Calculated properties

Task: estimate the r²SCAN result for orthorhombic TaCoCuAl [No. 25].
Answer: DOS near E_F (about ±0.2 eV) 0.582 states/eV per atom and mean Fermi velocity ⟨v_F⟩ 3.644 10⁵ m/s

Q: What does LDA give for rhombohedral Sb2SSeTe [No. 160]?
A: The directionally averaged hole effective mass (harmonic mean) is 0.129 m_e.

Q: What does PBE give for monoclinic ReFeB8 [No. 12] (using the CrFeB8 cell parameters)?
A: The mean nearest-neighbour distance is 1.752 angstrom and the Re-site bond length averaged over the 12 nearest neighbours is 2.200 angstrom.

Q: What does PBEsol give for tetragonal PbGeC2 [No. 115] (uniaxial strain ∥ [110]: -1%)?
A: The average transverse strain is 0.305 %.

Q: What does PW91 give for orthorhombic ordered Zr0.5Hf0.5Si0.5Ge0.5 [No. 25]?
A: The DOS near E_F (about ±0.2 eV) is 0.388 states/eV per atom.

Task: estimate the PBEsol result for rhombohedral InGaO3 [No. 161] (+1.5% biaxial strain parallel to (0001)).
Answer: strain along the (0001) plane normal -1.276 %

Q: What does PBEsol give for cubic RuGe2 [No. 225]?
A: The DOS near E_F (about ±0.2 eV) is 0.802 states/eV per atom and the mean Fermi velocity ⟨v_F⟩ is 4.587 10⁵ m/s.

Task: estimate the SevenNet-l3i5 (machine-learned potential) result for tetragonal SrFeCO2 [No. 123].
Answer: average volume per atom 12.1 A^3/atom

Q: What does PBE give for tetragonal ordered Al0.5In0.5BSb2 [No. 115] (-1% biaxial strain parallel to (110))?
A: The strain along the (110) plane normal is 0.963 %.

Q: What does PBEsol0 give for trigonal CaZn2P2 [No. 164] (-1% biaxial strain parallel to (0001))?
A: The calculated E_g^dir is 2.562 eV.

Experimentally, TaP (tetragonal, I41md) has a density of 11.15 g/cm³ (theoretical density).
Task: estimate the PBE result for hexagonal TaP (tantalum monophosphide) [No. 194].
Answer: a-axis lattice constant 3.296 angstrom, unit-cell parameter c 6.733 angstrom, mass density 11.11 g/cm³, mean nearest-neighbour distance 2.541 angstrom, shortest bond length from P to its first coordination sphere 2.541 angstrom and distance from phosphorus to the furthest atom in its first coordination sphere 2.541 angstrom

Q: What does HSE06@PBE give for monoclinic Sn4NF4Cl [No. 8]?
A: The calculated E_g^dir is 2.599 eV.

Task: estimate the PBE+D3(BJ) result for trigonal WTiS2Se2 [No. 156] (remark: doubtful).
Answer: DOS near E_F (about ±0.2 eV) 0.198 states/eV per atom

Q: What does LDA give for tetragonal Ca2Pb3SnSb2 [No. 115]?
A: The calculated energy gap is 0.00 eV.

Task: estimate the r²SCAN result for CuFeSe2 [P-42m] (remark: not the ground state).
Answer: DOS near E_F (about ±0.2 eV) 0.578 states/eV per atom, degree of spin polarisation around E_F -15.17 % and maximum spin magnetic moment on a single atom 3.154 μB

Task: estimate the r²SCAN result for monoclinic Ta2W3N5 [No. 8] (+1.5% biaxial strain parallel to (010)).
Answer: DOS near E_F (about ±0.2 eV) 0.430 states/eV per atom, energy difference ΔE with respect to the unstrained lattice 11.44 meV atom⁻¹ and mean biaxial stress (tension positive) 11.66 GPa

Task: estimate the HSE06@PBE result for an isolated sheet of ordered ZrS0.25Se1.75 (-1.5% in-plane biaxial strain).
Answer: calculated E_g^dir 1.248 eV

Q: What does PBE+D3(BJ) give for monoclinic Al2PCl2Br [No. 10]?
A: The average volume per atom is 26.3 A^3/atom.

Task: estimate the HSE06 result for tetragonal Sr2ScTaO6 [No. 123] (using the Sr2FeTaO6 cell parameters).
Answer: calculated E_g^dir 2.723 eV

Q: What does PBE0@PBE give for rhombohedral ordered AlP0.5As0.5 [No. 160] (-0.5% biaxial strain parallel to (0001))?
A: The calculated energy gap is 2.65 eV.

Task: estimate the vdW-DF-C09 result for trigonal Ga3SbB2N6 [No. 156].
Answer: DOS near E_F (about ±0.4 eV) 0.209 states/eV per atom

In the lab, ZrC (Fm-3m) shows a volume of 12.98 Å³/atom (298 K, diffraction).
Task: estimate the PBEsol result for ZrC [P63mc].
Answer: average volume per atom 14.6 A^3/atom

Q: What does HSE06@PBE give for tetragonal double perovskite Sr2CdWO6 [I4/m] (at 10 GPa)?
A: The calculated E_g^dir is 4.861 eV.

Task: estimate the PBE+U result for Li5Cr2Fe5O12 [C2].
Answer: average volume per atom 9.6 A^3/atom